Q: What does PBE+D3(BJ) give for InSbSTe2 (R3m) (keeping the BiSbSTe2 lattice) (remark: without LO-TO splitting)?
A: The highest optical phonon frequency at Γ is 190 cm-1.

Q: What does r2SCAN meta-GGA give for stannite copper cadmium tin selenide (I-42m) (under biaxial strain of -0.8% in the (001) plane) (remark: without LO-TO splitting)?
A: The highest optical phonon frequency at Γ is 230 cm-1.

Task: estimate the DFT (PBEsol) result for alpha-boron suboxide (uniaxial [1-100] strain of -1.6%) (remark: without LO-TO splitting).
Answer: highest optical phonon frequency at Γ 1161 cm-1

Q: What does PBE+D3(BJ) give for CdTe (cadmium telluride) (remark: without LO-TO splitting)?
A: The highest optical phonon frequency at Γ is 142 cm-1.
Measurements on it find a highest zone-centre phonon of 141 cm⁻¹ (Raman scattering).

Task: estimate the DFT (PBEsol) result for aragonite CaCO3 (Pnma) (remark: without LO-TO splitting).
Answer: highest optical phonon frequency at Γ 1571 cm-1
As measured, it has a highest zone-centre phonon of 1575 cm⁻¹ (298 K, Raman spectroscopy).

Q: What does GFN1-xTB (tight binding) give for InP (indium phosphide) (+3% equibiaxial strain in (001), other strain components zero) (remark: without LO-TO splitting)?
A: The highest optical phonon frequency at Γ is 301 cm-1.
When unstrained InP (zincblende, F-43m) is measured, the highest zone-centre phonon is 308.2 cm⁻¹ (4.2 K, quoted from earlier work).

Q: What does DFT (PBE) give for ZnTiO3 (zinc metatitanate) (Pna21) (remark: without LO-TO splitting)?
A: The highest optical phonon frequency at Γ is 750 cm-1.

Q: What does DFT (PBE) give for CuPt-ordered Ga0.5Al0.5As (at 1 GPa) (remark: without LO-TO splitting)?
A: The highest optical phonon frequency at Γ is 355 cm-1.

Task: estimate the DFT (PBEsol) result for ordered AlAs0.5Sb0.5 (P3m1) (under biaxial strain of -2% in the (0001) plane) (remark: without LO-TO splitting).
Answer: highest optical phonon frequency at Γ 377 cm-1

Q: What does DFT-LDA give for PbSiP2 (P3m1) (at 2 GPa) (remark: without LO-TO splitting)?
A: The highest optical phonon frequency at Γ is 525 cm-1.

Task: estimate the revPBE+D3(BJ) result for In2GaSb2As (Cm) (remark: doubtful: the pseudopotential, basis or grid may have caused an error; without LO-TO splitting).
Answer: highest optical phonon frequency at Γ 255 cm-1

Q: What does PET-MAD-S 1.6 (machine-learned potential) give for Ta5VN6 (P-6) (remark: without LO-TO splitting)?
A: The highest optical phonon frequency at Γ is 742 cm-1.

Q: What does DFT (PBE) give for CaGa2P2 (P63/mmc) (under biaxial strain of +0.8% in the (0001) plane) (remark: without LO-TO splitting)?
A: The highest optical phonon frequency at Γ is 310 cm-1.

Task: estimate the DFT (PBE) result for zincblende zinc sulfide (F-43m) (under biaxial strain of -2.4% in the (001) plane) (remark: without LO-TO splitting).
Answer: highest optical phonon frequency at Γ 274 cm-1
Experiment gives unstrained ZnS (F-43m) a highest zone-centre phonon of 277 cm⁻¹ (Raman scattering at room temperature).

Q: What does PET-OMat-S (machine-learned potential) give for CoNi4Si10 (I4/m) (remark: without LO-TO splitting)?
A: The highest optical phonon frequency at Γ is 379 cm-1.

Q: What does PET-OMat-S (machine-learned potential) give for InGaPSb (R3m) (on the lattice of InGaAsSb) (remark: without LO-TO splitting)?
A: The highest optical phonon frequency at Γ is 293 cm-1.